Simulation summary

With PBEsol, we obtain for Eu_K in KBaCoH6 [#216] (on 1 of 8 sublattice sites) (remark: doubtful) a net spin magnetic moment per cell of 7.25 μB and a maximum spin magnetic moment on a single atom of 6.723 μB.
With BEEF-vdW, we obtain for a (10-10)-oriented NiAuIn2 surface [#164] (10.8 Å thick layer) a density of states N(E) averaged over approximately E_F ± 0.2 eV of 0.501 states/eV per atom.
Calculations on As_B in chalcopyrite CuBS2 (on 1 of 10 sublattice sites) with HSE06 yield a calculated width of the largest electronic gap close to E_F of 1.762 eV and a calculated occupied-unoccupied gap of 1.762 eV. When undoped CuBS2 (I-42d) is measured, the band gap is 3.61 eV (powder, UV-Vis diffuse reflectance).
Calculations on neutral Ge_Si in Mg2GeSi2O8 [#12] (26-atom cell, chemical potentials of the pure elements) with PET-OMat-S+D3(BJ) (machine-learned potential) yield an E_form of 3.17 eV.
With r2SCAN, we obtain for Mn14FeCo [P4/mmm] (remark: doubtful: the cell may not be fully relaxed) an a-axis length of 5.455 Å and a lattice parameter c of 7.141 Å.
With HSE06, we obtain for Mg_Zn in La2Rh3ZnP4 [#115] (on 1 of 4 sublattice sites) a density of states N(E) averaged over approximately E_F ± 0.4 eV of 0.271 states/eV per atom.
With HSE06, we obtain for Sr3SnGe2F18 [#155] a calculated bandgap of 8.29 eV.
With HISS, we obtain for Tl2HfSe3 [#11] a calculated bandgap of 1.36 eV.
Calculations on Te substituting for Br in BaHOBr [Pnma] (1 in 8) with r²SCAN+D4 yield a net spin magnetic moment per cell of 1 μB and a maximum spin magnetic moment on a single atom of 0.565 μB.
Calculations on Sb_Si in Co2HfSi2 [#139] (on 1 of 10 sublattice sites) with HSE06 yield a substitution energy E_sub of 2.40 eV.
With PBEsol, we obtain for the (110) surface of Zr4PtCu [P4/mmm] (4.6 Å film) a density of states N(E) averaged over approximately E_F ± 0.2 eV of 1.265 states/eV per atom.
With MS1, we obtain for a (010)-oriented Ni3Si4 surface [#12] (3.6 Å thick layer) a work function φ of 4.86 eV.
With HSE06, we obtain for neutral O_i in TaW3MoN5 [#156] (40-atom host supercell) a density of states N(E) averaged over approximately E_F ± 0.4 eV of 0.347 states/eV per atom.
With HISS, we obtain for Mg substituting for In in Cs2RbInI4 [P2/m] (1 in 4) a calculated width of the largest electronic gap close to E_F of 2.205 eV, a calculated occupied-unoccupied gap of 1.362 eV, a net spin magnetic moment per cell of 1 μB and a maximum spin magnetic moment on a single atom of 0.595 μB.
Calculations on Ca_Pd in L12 FePd3 [#221] (on 1 of 24 sublattice sites) with r²SCAN+rVV10 (remark: doubtful: it includes the strain energy of another functional's geometry) yield a substitution energy E_sub of 0.14 eV.
With HSE06, we obtain for Bi substituting for Al in B2 RhAl [Pm-3m] (1 in 16) a density of states N(E) averaged over approximately E_F ± 0.4 eV of 0.359 states/eV per atom.
Calculations on Pt_Rh in MnRh2S4 [#141] (on 1 of 8 sublattice sites) with r²SCAN+rVV10 (remark: doubtful) yield a net spin magnetic moment per cell of 0.192 μB and a maximum spin magnetic moment on a single atom of 4.127 μB.
Calculations on S_Te (next to 2 Cd and 2 Hg) in Cd3HgSe2Te2 [#8] (on 1 of 8 sublattice sites) with HSEsol yield a calculated width of the largest electronic gap close to E_F of 0.740 eV and a calculated occupied-unoccupied gap of 0.740 eV.
With r2SCAN, we obtain for neutral Mg_Au in Mg2Au [#62] (24-atom host supercell) a density of states N(E) averaged over approximately E_F ± 0.4 eV of 0.323 states/eV per atom.
Calculations on NaLiTe [#62] with PET-MAD-S 1.6 (machine-learned potential) yield a formation energy from the elements of -1.20 eV per atom.
With HSE06, we obtain for Sn_Al in Zr3In2Al [#123] (on 1 of 4 sublattice sites) a density of states N(E) averaged over approximately E_F ± 0.4 eV of 0.489 states/eV per atom.
Calculations on LaPS [#62] with PBE0 yield a calculated bandgap of 1.33 eV.
With HSE06, we obtain for Ti5SiCN3 [#44] (remark: doubtful: the cell and its end members may not have kept one structure) a ΔE_mix vs. Immm Ti5C2N3 and Immm Ti5Si2N3 of 195.2 meV/atom.
With HSE06, we obtain for a (100)-oriented vanadium dioxide surface [#2] (13.8 Å thick layer) (remark: doubtful: it includes the strain energy of another functional's geometry) an E_surf of 1.06 J/m2.
With PBEsol, we obtain for ZrAgZn2 [#225] a density of states N(E) averaged over approximately E_F ± 0.4 eV of 0.425 states/eV per atom.
Calculations on a (100)-oriented Sc2Zn surface [#62] (9.2 Å thick layer) with PET-OMAD-S (machine-learned potential) yield an E_surf of 1.45 J/m2.
With r2SCAN, we obtain for Al3InSbTe3 [#71] a crystal density of 5.628 g/cc, a mean nearest-neighbor separation of 2.876 Å, an a-axis length of 5.888 Å, a lattice parameter b of 5.954 Å, a lattice parameter c of 11.79 Å and an average distance d_avg from In to the 6 nearest atoms of 2.998 Å.
With r2SCAN, we obtain for ScTiTaO6 [#102] a volume per atom of 11.4 Å³/atom.
Calculations on the (110) surface of MnIr4 [I4/m] (4.2 Å film) with PBEsol (remark: not the ground state) yield a work function φ of 5.12 eV.
Calculations on a neutral Pb vacancy in Pb2HgS2I2 [C2/m] (35-atom cell) with r²SCAN+rVV10 yield a net spin magnetic moment per cell of 1.963 μB and a maximum spin magnetic moment on a single atom of 0.352 μB.
With optB88-vdW, we obtain for a (11-20)-oriented PdAg surface [#187] (5.6 Å thick layer) (remark: doubtful: it includes the strain energy of another functional's geometry) an E_surf of 1.48 J/m2.
Calculations on a thin film exposing the (110) face of CrZn4 (film thickness ~13 Å, {210}-oriented with respect to the parent cubic axes, Cd in place of the outermost Zn) with PBEsol yield a calculated bandgap of 0.00 eV.